Calculated properties

GGA-PBEsol gives Ga5AlN6 (Cmmm) (-2% biaxial strain in the (001) plane) an average volume per atom of 9.0 Å3/atom. HSE03 predicts that La₂Nb₃Ru₆Ta (I4mm) (remark: doubtful: the cell and its end members may not have kept one structure) has a ΔE_mix vs. P4/mmm LaNb₂Ru₃ and P4/mmm LaTa₂Ru₃ of -2.350 meV atom⁻¹. r²SCAN predicts that Al₂As₃B (P3m1) (-1% uniaxial strain along [0001]) (remark: without LO-TO splitting) has an ω_max(Γ) of 645 cm-1. GGA-PBEsol predicts that As₃GaIn₃Sb (R3m) has a compression modulus of 55 GPa. r²SCAN gives AgBiCl₆K (C2) an average volume per atom of 31.4 Å3/atom. SG4 predicts that NbPt (Pmma) (-0.8% uniaxial strain along [001]) has an average volume per atom of 15.8 Å3/atom. MS2 predicts that Cd2LaZn3 (P6/mmm) (remark: doubtful: it includes the strain energy of another functional's geometry) has an E_form of -0.23 eV atom⁻¹. EAM (force field) predicts that AlAuZr (F4̄3m) (remark: without LO-TO splitting) has an ω_max(Γ) of 182 cm-1. GGA-PBEsol predicts that CInTi₂ (P6₃/mmc) (+1.2% biaxial strain in the (10-10) plane) has an average volume per atom of 14.9 Å3/atom. r²SCAN predicts that BaCu₂S₂ (I4₁/amd) (-2% biaxial strain in the (001) plane) has a static dielectric constant κ of 12.3. r2SCAN+rVV10 predicts that F₆LiMoTl (P312) has an E_form of -2.65 eV atom⁻¹. GGA-PBEsol predicts that rock-salt HfN (Fm-3m) (+5.4% shear strain between [110] and [001]) has a calculated band gap of 0.00 eV. As measured, unstrained HfN (Fm-3m) has a band gap of 0 eV (a metal, no gap). HSE gives La₂O₂Zn (I4/mmm) a single-crystal elastic constant C33 of 84.42 GPa, a single-crystal elastic constant C44 of 9.18 GPa, a VRH Poisson's ratio of 0.324, a longitudinal sound speed in the polycrystalline material of 3.969 km s⁻¹, a polycrystalline transverse sound velocity of 2.025 km s⁻¹ and a Debye temperature ΘD from the average sound velocity of 240.8 K. SG4 predicts that AgGa₃La₂ (Cm) has an average volume per atom of 22.3 Å3/atom. LDA predicts that Al₃AsGaSb₃ (R3m) (-3% uniaxial strain along [1-100]) (remark: doubtful: the gap is so narrow that the bands may be crossed or inverted) has a calculated minimum direct band gap of 0.075 eV. HSE predicts that CaYZn2Ge2 (P-3m1) (on the lattice of CaYCu2Ge2) (remark: without LO-TO splitting) has an ω_max(Γ) of 245 cm-1.